Computed values

HSE gives Na substituting for V in zircon-type ScVO4 in I41/amd (1 in 8) a lattice constant a of 6.847 Å, a lattice constant c of 6.145 Å, a mean distance from the doped site to its 4 nearest neighbours of 2.157 Å and a change in volume per atom of 2.916 %.
LDA predicts that neutral Va_S (site 3 of 4) in NbMoS2Se2 in Pm (supercell size: 24 atoms) has a density of states within about 0.4 eV of the Fermi level of 0.541 states/eV per atom.
GGA-PBEsol gives ZrFe4P2 in P42/mnm a lattice constant a of 6.809 Å and a lattice constant c of 3.511 Å.
r²SCAN predicts that BaRh3Ge2 in P6/mmm has a shear modulus (Hill average) of 72.39 GPa, a Young's modulus (Hill average) of 184.4 GPa, an elastic constant C11 of 214.7 GPa, an elastic constant C12 of 65.84 GPa, an elastic constant C13 of 104.0 GPa and an elastic constant C33 of 266.5 GPa.
HSE gives the Sc5Ir4In(110) surface in P4/mmm (8.8 Å thin film) a calculated band gap of 0.00 eV.
LDA predicts that O_N (site 4 of 4) in ordered Ga0.25Al0.75N in Cc (substituted fraction x = 1/16) has a calculated widest gap near the Fermi level of 2.651 eV and a calculated gap between filled and empty levels of 0.000 eV. As measured, Ga0.25Al0.75N (alloy, P63mc) has a band gap of 5.2 eV (film, doped, 295 K, photoluminescence).
GGA-PBEsol gives the Zr2CoNiSb2(110) surface in I-42d (6.4 Å thin film) a surface energy of 1.56 J/m².
r²SCAN gives Pb4SnS2Se3 in Cm a volume of 27.9 Å³ per atom.
rVV10 predicts that GaS in C2/m has an electron effective mass of 0.25 electron masses.
r²SCAN predicts that neutral Va_Nb (site 2 of 2) in YLuNb2O8 in P2 (supercell size: 24 atoms) has a largest shift of a host atom of 0.188 Å.
HSE gives ordered Mg0.25Cd0.75Te in Cm a volume of 35.0 Å³ per atom.
LDA gives Cu10In5B5Se18Br2 in P1 (closely spaced impurity pair) (remark: doubtful: it includes the strain energy of another functional's geometry) an interaction energy of the pair (negative for attraction) of -0.639 eV.
r²SCAN gives N_C (next to 6 Zr) in ordered Hf0.5Zr1.5C in P-3m1 (substituted fraction x = 1/12) a substitution energy of -2.01 eV.
r²SCAN gives neutral Va_Ti (10-fold site) in Ti3Co5 in Pbam (supercell size: 32 atoms) (remark: doubtful) a density of states within about 0.4 eV of the Fermi level of 0.677 states/eV per atom, a spin polarisation near the Fermi level of -7.19 % and a largest spin moment on one atom of 2.150 μB.
PET-MAD-S 1.6 (machine-learned potential) gives neutral Ca_i in Ca2Pt3InAl4 in P-4m2 (30-atom supercell, referenced to the pure elements) a formation energy of 2.31 eV.
AM05 gives a (001)-oriented film of CoNi2 (around 10 Å in thickness) a work function of 4.44 eV.
LDA gives neutral P_i in GaAl6PAs6 in R3m (42-atom supercell, referenced to the pure elements) (remark: doubtful: it includes the strain energy of another functional's geometry) a formation energy of 2.39 eV.
r²SCAN predicts that the (100) surface of YNbSn in P4/nmm (6.2 Å film) has a surface energy of 1.57 J/m².
GGA-PBEsol predicts that SrZn2As2 in I4/mmm (remark: doubtful: the gap is so narrow that the bands may be crossed or inverted) has a calculated smallest direct gap of 0.381 eV.
vdW-DF3-opt2 gives ordered HfTaTe1.5S0.5Se2 in Cm (remark: doubtful: it includes the strain energy of another functional's geometry) an energy of mixing from HfTaS2Se2 and HfTaTe2Se2 in the P2/m structure of 4.753 meV/atom.
r²SCAN gives the (110) surface of Sr3In4Ge2 in C2/m (4.3 Å film) a surface energy of 0.68 J/m².
r²SCAN+D3(BJ) predicts that Mg3Sn5O8 in Pm has a lattice constant a of 4.405 Å, a lattice constant b of 3.927 Å and a lattice constant c of 14.12 Å.
SCAN0 gives neutral Va_As (9-fold site) in ordered K1.5Na0.5CuAs in Pm (supercell size: 32 atoms) a calculated gap between filled and empty levels of 1.403 eV, a net spin moment of the cell of 1 μB and a largest spin moment on one atom of 0.026 μB.
r²SCAN predicts that the SrOs2O6(10-11) surface in P-31m (3.4 Å thin film) has an electron affinity of 4.27 eV.
MACE-MPA-0 (machine-learned potential) gives Ca8Ga2Si in C2/m a formation energy of -0.29 eV per atom.
HSE gives the Ca3InN3(001) surface in Cmcm (5.0 Å thin film) a surface energy of 0.60 J/m².
OFR2 gives the IrCu3Al6(11-20) surface in P3m1 (8.3 Å thin film) (remark: doubtful: it includes the strain energy of another functional's geometry) a surface energy of 1.40 J/m².
HSE gives neutral Al_Nb (next to 1 Al, 3 Nb and 12 V) in Nb3V8Al in P3m1 (36-atom supercell, referenced to the pure elements) (remark: doubtful: it includes the strain energy of another functional's geometry) a formation energy of 0.34 eV.
MACE-MPA-0 (machine-learned potential) predicts that BaZnS2 in P42/m has an elastic constant C44 of 11.83 GPa, a highest zone-centre vibration of the computed cell of 264.6 cm⁻¹, a Poisson's ratio (Hill average) of 0.302, a longitudinal speed of sound in a polycrystal of 3.392 km/s, a transverse speed of sound in a polycrystal of 1.806 km/s and an elastic Debye temperature of 186.7 K.
r²SCAN+SOC predicts that Pd2CuIn4 in R-3m has a density of states within about 0.4 eV of the Fermi level of 0.414 states/eV per atom.
r²SCAN gives ZrAu2Al2 in P4/nmm a volume of 18.1 Å³ per atom.
r²SCAN predicts that Sr substituting for Ra in RaHfO3 in Pm-3m (1 in 8) has a calculated widest gap near the Fermi level of 4.212 eV and a calculated gap between filled and empty levels of 4.212 eV.